{"formula": "BiSbO4", "sg": "Cm", "xc": "r2SCAN meta-GGA", "mh* (harmonic average over directions) [mₑ]": 1.238}
{"formula": "hcp Co", "sg": "P63/mmc", "case": "+4.5% shear strain between [1-100] and [0001]", "xc": "AM05", "DOS within ~0.2 eV of EF [states/eV per atom]": 0.840, "mean Fermi velocity ⟨vF⟩ [10⁵ m/s]": 3.495, "spin polarization near EF [%]": -63.38, "largest single-site spin moment (m_max) [μB]": 1.681, "E_strain [meV/atom]": 7.552, "shearing stress [GPa]": 5.052, "lab value": "unstrained Co (P63/mmc): ordered moment = 1.71 μB (powder, for Co)"}
{"formula": "Cu₂LaMg", "sg": "Fm3̄m, cubic", "xc": "HISS", "average volume per atom [Å³/atom]": 21.1}
{"formula": "tantalum(V) oxide", "sg": "Pmmn, orthorhombic", "case": "(001)-plane biaxial strain: +4.5%", "xc": "GGA-PBEsol", "average volume per atom [Å³/atom]": 14.9, "lab value": "unstrained Ta2O5 (Pmmm): volume = 12.73 Å³/atom (diffraction)"}
{"formula": "VMoC", "sg": "I4̄2d, tetragonal", "xc": "PET-MAD-S 1.6 (machine-learned potential)", "frequency of the lowest Γ-point optical mode (negative values denote imaginary frequencies) [cm^-1]": -45.33}
{"formula": "RhNb", "sg": "P2₁/m, monoclinic", "xc": "r²SCAN+SOC", "DOS within ~0.2 eV of EF [states/eV per atom]": 0.692, "mean Fermi velocity ⟨vF⟩ [10⁵ m/s]": 4.766}
{"formula": "AlAg₂NaF₆", "sg": "R3̄, rhombohedral", "xc": "r²SCAN+rVV10", "average volume per atom [Å³/atom]": 12.1}
{"formula": "TiAs₂O₆F₂", "sg": "P3̄m1, trigonal", "xc": "optB86b-vdW", "remark": "doubtful", "average electron effective mass [mₑ]": 0.96}
{"formula": "SnSc4Se7", "sg": "P-3m1", "xc": "r²SCAN+rVV10", "density [g/cc]": 4.772, "average nearest-neighbor distance [angstrom]": 2.700, "length of lattice vector a [angstrom]": 3.910, "cell length c [angstrom]": 22.38, "average distance from the Se site to its first coordination shell [angstrom]": 2.779}
{"formula": "Zr₃Al", "sg": "Pmm2, orthorhombic", "xc": "r2SCAN meta-GGA", "density [g/cc]": 5.817, "average nearest-neighbor distance [angstrom]": 3.056, "length of lattice vector a [angstrom]": 3.149, "lattice parameter b [angstrom]": 5.067, "cell length c [angstrom]": 5.379, "average Al-site bond length (12 nearest neighbors) [angstrom]": 3.112, "lab value": "Zr3Al (Pm-3m): density = 5.971 g/cm³ (X-ray density)"}
{"formula": "cadmium dibromide", "sg": "P3m1, trigonal", "xc": "HSE06+D3(BJ)", "theoretical smallest valence-to-conduction band gap at the same k-point [eV]": 4.136, "lab value": "CdBr2 (R-3m): band gap = 4.5 eV"}
{"formula": "AlB₂AsPSb", "sg": "Cm, monoclinic", "xc": "GGA-PBEsol", "ΔEf [eV per atom]": 0.07}
{"formula": "gallium orthoniobate", "sg": "C2/m, monoclinic", "case": "(001)-plane biaxial strain: -0.75%", "xc": "GGA-PBEsol", "average volume per atom [Å³/atom]": 12.3, "lab value": "unstrained GaNbO4 (C2): volume = 12.59 Å³/atom (diffraction)"}
{"formula": "V₃Ti₂CN₄", "sg": "P6̄m2, hexagonal", "xc": "rev-vdW-DF2", "total magnetic moment per atom [Bohr magnetons per atom]": 0.10}
{"formula": "KH₂N", "sg": "Cm, monoclinic", "xc": "HSE06 hybrid DFT", "length of lattice vector a [angstrom]": 6.942, "lattice parameter b [angstrom]": 4.559, "cell length c [angstrom]": 3.813, "density [g/cc]": 1.606, "average nearest-neighbor distance [angstrom]": 1.443, "mean separation ⟨d⟩ between potassium and its 14 closest neighbors [angstrom]": 2.965, "lab value": "KH2N (P21/m): density = 1.65 g/cm³"}
{"formula": "Pb₂TiBaO₆", "sg": "P4mm, tetragonal", "xc": "GGA-PBEsol", "theoretical smallest valence-to-conduction band gap at the same k-point [eV]": 1.079}